Calculated properties

Holes in Sb$_{2}$OSe$_{2}$ (space group C2/m, #12) was studied in HSE06 + SOC, where its Seebeck coefficient (1e+18 cm⁻³ doping, 600 K) equals 746 uV/K, its Seebeck coefficient (1e+19 cm⁻³ doping, 600 K) equals 548 uV/K, its Seebeck coefficient (1e+20 cm⁻³ doping, 600 K) equals 350 uV/K and its Seebeck coefficient (1e+21 cm⁻³ doping, 600 K) equals 158 uV/K. Within r2SCAN meta-GGA, Cu2ZnSnS4 (space group I-4) is found to have a clamped-ion dielectric permittivity ε(∞) of 9.27, an ionic part of the relative permittivity of 2.52, a refractive index (RI) of 3.04, a n$_{max}$ − n$_{min}$ of 0.035, a normal-incidence reflectance below the band gap of 0.256 and a high-frequency polarizability α$_{∞}$ of 27.8 Å³ per formula unit. Measurements on it find an electronic permittivity of 7 (room-temperature ellipsometry) and a refractive index of 1.912 (at 193.7 nm, 300 K, spectroscopic ellipsometry).